Calculated properties

When LaAcCl₆ (P1̄, No. 2) is calculated with r2SCAN+rVV10, the net spin moment is 0.00 μB per atom. When SrIr₂P₂ (P3₂21, No. 154) is calculated with PBE, the net spin moment is 0.00 μB per atom. We ran PBE on Rb₄Sn₉ (I4mm, No. 107) and found that its net spin moment is 0.00 μB per atom. When NaNiO2 (P2/c) is calculated with r2SCAN+U, the net spin moment is 0.00 μB per atom. When AcZn₂GeSi (I4mm, No. 107) is calculated with LDA, the net spin moment is 0.00 μB per atom. When LuHfPt2Pb (P42/mnm) is calculated with r²SCAN, the net spin moment is 0.00 μB per atom. When KAgS (P6₃/mmc, No. 194) is calculated with r2SCAN+rVV10, the net spin moment is 0.00 μB per atom. When PbCN₂ (R3, No. 146) is calculated with r2SCAN+rVV10, the net spin moment is 0.00 μB per atom. We ran PBE on double perovskite Ca₂InTaO₆ and found that its net spin moment is 0.00 μB per atom. When SiC (P3̄m1, No. 164) is calculated with PBE, the net spin moment is 0.00 μB per atom. When LaHfNbO₆ (Imm2, No. 44) is calculated with r²SCAN, the net spin moment is 0.00 μB per atom. We ran PBE on DyMg₇ (Cmcm, No. 63) (remark: 4f moments left out) and found that its net spin moment is 0.00 μB per atom. When CuSi₂O₅ (Cmc2₁, No. 36) is calculated with r2SCAN+rVV10 (remark: the magnetic order is undecided), the net spin moment is 0.12 μB per atom. When BaLaFe₈ (I4/mmm, No. 139) is calculated with r²SCAN, the net spin moment is 2.06 μB per atom. We ran r²SCAN on Li6CoO4 (P42/nmc) (remark: the magnetic order is undecided) and found that its net spin moment is 0.27 μB per atom. We ran r²SCAN on LaMnGe₃ (I4mm, No. 107) (remark: the magnetic order is undecided) and found that its net spin moment is 0.00 μB per atom. We ran r²SCAN on LiAgF3 (Pca21) and found that its net spin moment is 0.00 μB per atom. We ran PBE on SiB₅C (C2/m, No. 12) and found that its net spin moment is 0.00 μB per atom. We ran r2SCAN+U on V₅OF₈ (Immm, No. 71) (remark: the magnetic order is undecided) and found that its net spin moment is 0.21 μB per atom. We ran r2SCAN+rVV10 on BaHgSi (P6₃/mmc, No. 194) and found that its net spin moment is 0.00 μB per atom. When Li₃ScSb₂ (P3̄m1, No. 164) is calculated with r²SCAN, the net spin moment is 0.00 μB per atom. When L12 ScAl3 (Pm-3m) is calculated with PBE, the net spin moment is 0.00 μB per atom. We ran r2SCAN+D4 on UO₂F₂ (R3̄m, No. 166) and found that its net spin moment is 0.00 μB per atom. We ran r²SCAN on Cs₃Cl₃F₄ (I4/mcm, No. 140) and found that its net spin moment is 0.00 μB per atom. We ran r²SCAN on BaCa₃Se₄ (P3̄m1, No. 164) and found that its net spin moment is 0.00 μB per atom. We ran r2SCAN+D4 on Hg₃SO₄ (C2/m, No. 12) and found that its net spin moment is 0.00 μB per atom. We ran r²SCAN on AgCu₂PS₄ (Pmn2₁, No. 31) and found that its net spin moment is 0.00 μB per atom. When KCoP (P4/nmm, No. 129) is calculated with r2SCAN+rVV10, the net spin moment is 0.00 μB per atom. We ran r2SCAN+rVV10 on La₂SnCl₂ (R3̄m, No. 166) and found that its net spin moment is 0.00 μB per atom. We ran r²SCAN on CrTi₂Te₄ (C2/m, No. 12) and found that its net spin moment is 0.86 μB per atom. We ran PBE on NaMnSe₂ (I4̄2d, No. 122) and found that its net spin moment is 0.00 μB per atom. In the lab, FeGaO3 (Pna21) shows a saturation moment per atom of 0.09 μB (orthorhombic Pc2_1n, ceramic, 5 K, vibrating sample magnetometry). We ran r²SCAN on orthorhombic FeGaO3 (Pna21) and found that its net spin moment is 0.00 μB per atom.